Within PBEsol, Y₂TaNbO₈ (P2, #3) (pressurized to 4 GPa) is found to have a volume of 12 Å³ per atom.
NbWMo2S8 (Pmm2) (-1% biaxial strain in the (010) plane) was studied in GFN1-xTB (tight binding) (remark: doubtful: it relaxed to a cell whose proportions differ from the given one's by over 8%), where its volume equals 17 Å³ per atom.
Sn₅SbAs₆ (Cm, #8) ((100) plane strained biaxially by -1%) was studied in PBE, where its volume equals 26 Å³ per atom.
L21 LaCu₂In ([111] axis strained uniaxially by -4.5%) was studied in r2SCAN, where its volume equals 20 Å³ per atom. Measurements on unstrained LaCu2In (Fm-3m) find a volume of 20.14 Å³/atom (diffraction).
CdZnW2O8 (P2) (at 5 GPa) was studied in PET-OMat-S (machine-learned potential), where its volume equals 12 Å³ per atom.
IrCo₂Ni (Pmm2, #25) was studied in vdW-DF-C09, where its volume equals 12 Å³ per atom.
Within r2SCAN, AgCu₂Sn (P6̄m2, #187) is found to have a volume of 18 Å³ per atom.
Within LDA, NaInTe₂ (I4/mcm, #140) is found to have a volume of 29 Å³ per atom. Experimentally, it has a volume of 31.53 Å³/atom (diffraction).
Within optB86b-vdW, FeCoNi₂ (Pmm2, #25) ([001] axis strained uniaxially by +1%) is found to have a volume of 11 Å³ per atom.
Within LDA, NaCl-type mercury(II) selenide is found to have a volume of 22 Å³ per atom. Measurements on HgSe (F-43m) find a volume of 27.98 Å³/atom (diffraction).
FeAs (P63/mmc) (started as P63/mmc) was studied in PBEsol, where its volume equals 14 Å³ per atom. Experiment gives FeAs (Pnma) a volume of 13.81 Å³/atom (diffraction).
Within PBEsol, Si (elemental silicon) (Pm3̄m, #221) ((111) plane strained biaxially by -1%) is found to have a volume of 16 Å³ per atom. Measurements on unstrained Si (Fd-3m) find a volume of 20.02 Å³/atom (diffraction).
4H-carborundum ((0001) plane strained biaxially by +1.5%) was studied in PBE, where its volume equals 11 Å³ per atom. Measurements on unstrained SiC (R3m) find a volume of 10.35 Å³/atom (diffraction).
In₂AlAs₃ (Cc, #9) ((010) plane strained biaxially by +2%) was studied in PBEsol, where its volume equals 27 Å³ per atom.
Within PBE, beta-cristobalite silicon(IV) oxide (I4̄2d, #122) (pressurized to 2.5 GPa) is found to have a volume of 14 Å³ per atom. Measurements on SiO2 (P3221) at ambient pressure find a volume of 13.03 Å³/atom (diffraction).
Within PBEsol, SrZn2Sb2 (P-3m1) is found to have a volume of 26 Å³ per atom. Experiment gives it a volume of 27.06 Å³/atom (diffraction).
Within BLYP, gamma-CuBr (F-43m) (+1.6% uniaxial strain along [110]) is found to have a volume of 26 Å³ per atom. In experiments on unstrained CuBr (F-43m), the volume is 23.09 Å³/atom (diffraction).
fcc nickel was studied in PBE, where its volume equals 11 Å³ per atom. In experiments on Ni (Fm-3m), the volume is 10.94 Å³/atom (diffraction).
Within PBE+SOC, KBiTi₂O₆ (Fm3̄m, #225) is found to have a volume of 12 Å³ per atom.
LuScO₃ (lutetium scandium oxide) (R3m, #160) ([0001] axis strained uniaxially by +3%) was studied in rev-vdW-DF2, where its volume equals 13 Å³ per atom.
Within PBE, InAlGe (P63/mmc) (at 2 GPa) is found to have a volume of 22 Å³ per atom.
Sr₃TeO₆ (tristrontium tellurate) (R3̄, #148) was studied in CHGNet 0.3.0 (machine-learned potential), where its volume equals 16 Å³ per atom. Experimentally, Sr3TeO6 (P-1) has a volume of 14.36 Å³/atom (296 K, diffraction).
MgZn3O4 (P3m1) (+1.5% uniaxial strain along [0001]) was studied in PET-OMAD-S (machine-learned potential), where its volume equals 12 Å³ per atom.
Within MACE-MPA-0 (machine-learned potential), MgPb2Se2Te (Imm2) is found to have a volume of 29 Å³ per atom.